First-principles data

| Formula | Symmetry | System | expt. | Method | Remark | Result |
|---|---|---|---|---|---|---|
| bcc niobium | - | - | volume = 18.56 Å³/atom (diffraction) | PBEsol | - | average volume per atom 18 Å³ per atom |
| HfRuCoNi | F-43m | - | - | PBE+rVV10L | - | electronic density of states near the Fermi level (within about 0.2 eV) 0.747 states/eV per atom; mean carrier speed at the Fermi energy 1.911 10⁵ m/s; DOS spin polarization near E_F -63.98 %; largest on-site spin moment 1.817 μ_B |
| Al2CoTi | R-3m | - | - | PET-OMat-S (machine-learned potential) | - | average volume per atom 15 Å³ per atom |
| rock-salt NbC | Fm-3m | - | shear modulus = 200 GPa (cubic, 293 K), Young's modulus = 580 GPa, C11 = 620 GPa (rock salt, single crystal), C12 = 200 GPa (rock salt, single crystal) | PBE | - | electronic density of states near the Fermi level (within about 0.2 eV) 0.372 states/eV per atom; mean carrier speed at the Fermi energy 8.019 10⁵ m/s; Hill-averaged shear modulus G_H 202.2 GPa; E_Hill 495.9 GPa; C11 664.1 GPa; C12 121.0 GPa |
| antifluorite magnesium plumbide | - | (001) in-plane biaxial strain of +1.5%, no out-of-plane cell relaxation | - | PBE | doubtful: the k-mesh, or the interpolation on it, may be too coarse | electronic density of states near the Fermi level (within about 0.2 eV) 0.129 states/eV per atom |
| Cu2GeO6Sn | R3 | - | - | MACE-MPA-0 (machine-learned potential) | - | average volume per atom 11 Å³ per atom |
| rock-salt RbF | Fm-3m | - | shear modulus = 13 GPa (rocksalt), Young's modulus = 33.35 GPa (NaCl structure, polycrystal, 298 K, Voigt-Reuss-Hill average of single-crystal constants, from single-crystal elastic constants), C11 = 55.25 GPa (300 K), C12 = 12.5 GPa (rock salt, single crystal), C44 = 9.3 GPa (295 K) | r2SCAN | - | Hill-averaged shear modulus G_H 14.12 GPa; E_Hill 36.65 GPa; C11 64.63 GPa; C12 13.01 GPa; C44 9.20 GPa |
| BeZn3S3Se | R3m | - | - | PET-OMAD-S (machine-learned potential) | - | enthalpy of formation -0.8 eV per atom |